{"compound": "Ruddlesden–Popper Sr₄Cr₃O₁₀", "system": "-1.6% biaxial strain parallel to (001)", "method": "r²SCAN", "remark": "not the ground state", "lattice parameter a [Å]": 3.776, "lattice parameter c [Å]": 28.31, "ρ_calc [g/cc]": 5.485, "mean nearest-neighbour distance [Å]": 2.067, "shortest O–X distance (X in the first shell) [Å]": 1.888, "first-shell O bond distance (max.) [Å]": 2.003}
{"compound": "cubic lithium zirconium iridium silicide (LiZrIrSi)", "space_group": "F4̄3m", "method": "GGA-PBEsol", "low-frequency dielectric constant": 28.0}
{"compound": "8H-SiC", "space_group": "P6₃mc", "system": "+3.6% [112̄0]/[11̄00] shear strain", "method": "DFT-LDA", "theoretical smallest direct gap [eV]": 2.707, "experimental value": "unstrained SiC (3C, F-43m): smallest direct gap 6.0 eV (298 K)"}
{"compound": "CB4Cl6O", "space_group": "R3m", "system": "+1.5% shear strain between [0001] and [11-20]", "method": "r2SCAN+D3(BJ)", "strain energy Es [meV atom⁻¹]": 0.058, "shearing stress (τ) [GPa]": 0.056}
{"compound": "zincblende SiSn", "method": "DFT-LDA", "ΔE (vs. P3m1 phase) [meV atom⁻¹]": 1.94}
{"compound": "orthorhombic Pd₄NiCuSn₂ intermetallic", "space_group": "Pmmm", "method": "DFT-LDA", "average DOS within approximately ±0.2 eV of the Fermi level [states/eV per atom]": 0.403}
{"compound": "rhombohedral Hf₄Cr₃C₂N₅", "space_group": "R3m", "method": "rMS-RPBEl", "average DOS within approximately ±0.4 eV of the Fermi level [states/eV per atom]": 0.322, "DOS spin polarization near EF [%]": 23.69, "highest spin moment of any atom [μB]": 2.680}
{"compound": "NpGa3", "space_group": "Pm-3m", "method": "r²SCAN", "net magnetization [μB/atom]": 0.00}
{"compound": "trigonal cesium lithium manganese iodide (Cs₂LiMnI₆)", "space_group": "P3̄m1", "method": "GGA-PBEsol", "net magnetization [μB/atom]": 0.40}
{"compound": "hexagonal niobium carbide (NbC)", "space_group": "P6̄m2", "method": "BEEF-vdW", "average volume per atom [Å³/atom]": 11.6, "experimental value": "NbC (Fm-3m): volume 11.16 Å³/atom (diffraction)"}
{"compound": "tetragonal Zr₃SiO₈", "space_group": "I4̄2m", "method": "AM05", "electron effective mass [m₀]": 1.46}
{"compound": "HgZn4SSe4", "space_group": "I-4m2", "method": "GGA-PBEsol", "remark": "without LO-TO splitting", "highest-frequency Γ mode without LO–TO splitting [cm-1]": 290}
{"compound": "tetragonal mercury zinc telluride (HgZn₆Te₇)", "space_group": "I4̄m2", "method": "GGA-PBEsol", "average volume per atom [Å³/atom]": 28.9}
{"compound": "PdPt3Si4", "space_group": "Cm", "method": "r²SCAN", "average volume per atom [Å³/atom]": 15.0}
{"compound": "tetragonal CuZnHgBSe₄", "space_group": "I4̄", "system": "+0.5% strain applied along the [100] axis", "method": "HSE", "theoretical smallest direct gap [eV]": 1.296, "harmonic average of the effective mass of holes over crystal directions [m₀]": 0.315}
{"compound": "orthorhombic Mo₃Co₃Ni₂ intermetallic", "space_group": "Pmm2", "method": "r²SCAN", "remark": "doubtful", "frequency of the lowest Γ-point optical mode (negative values denote imaginary frequencies) [cm-1]": 114.6}
{"compound": "Mg2CuFeO3Se", "space_group": "P4/nmm", "method": "r²SCAN", "average DOS within approximately ±0.4 eV of the Fermi level [states/eV per atom]": 0.285, "DOS spin polarization near EF [%]": -66.36, "highest spin moment of any atom [μB]": 3.717}
{"compound": "trigonal calcium magnesium oxide (Ca₂MgO₃)", "space_group": "P3̄m1", "method": "MACE-MPA-0 (machine-learned potential)", "average volume per atom [Å³/atom]": 12.6}
{"compound": "rhombohedral Ge₂STe", "space_group": "R3m", "method": "optB88-vdW", "remark": "without LO-TO splitting", "highest-frequency Γ mode without LO–TO splitting [cm-1]": 220}
{"compound": "FeTi2Si2", "space_group": "P4/mbm", "system": "+1% biaxial strain in the (100) plane", "method": "BEEF-vdW", "average DOS within approximately ±0.2 eV of the Fermi level [states/eV per atom]": 0.574, "DOS spin polarization near EF [%]": -6.09, "highest spin moment of any atom [μB]": 1.032}
{"compound": "1T-SnSe₂", "space_group": "P3̄m1", "method": "N12-SX", "theoretical band-gap energy [eV]": 1.42, "experimental value": "band gap 1.0 eV (CdI2 type (C6), indirect)"}
{"compound": "orthorhombic Ta₅In₃ intermetallic", "space_group": "Cmmm", "method": "HSE", "average DOS within approximately ±0.2 eV of the Fermi level [states/eV per atom]": 0.422}
{"compound": "triclinic C₃H₃N₃S₃", "space_group": "P1̄", "method": "r2SCAN+D3(BJ)", "theoretical band-gap energy [eV]": 2.20}
{"compound": "monoclinic Sb₆TeSe₃", "space_group": "Pm", "system": "+3.6% biaxial strain parallel to (100)", "method": "r²SCAN", "average DOS within approximately ±0.2 eV of the Fermi level [states/eV per atom]": 0.370, "strain energy Es [meV atom⁻¹]": 13.70, "half-trace of the in-plane stress tensor (compression negative) [GPa]": 2.003}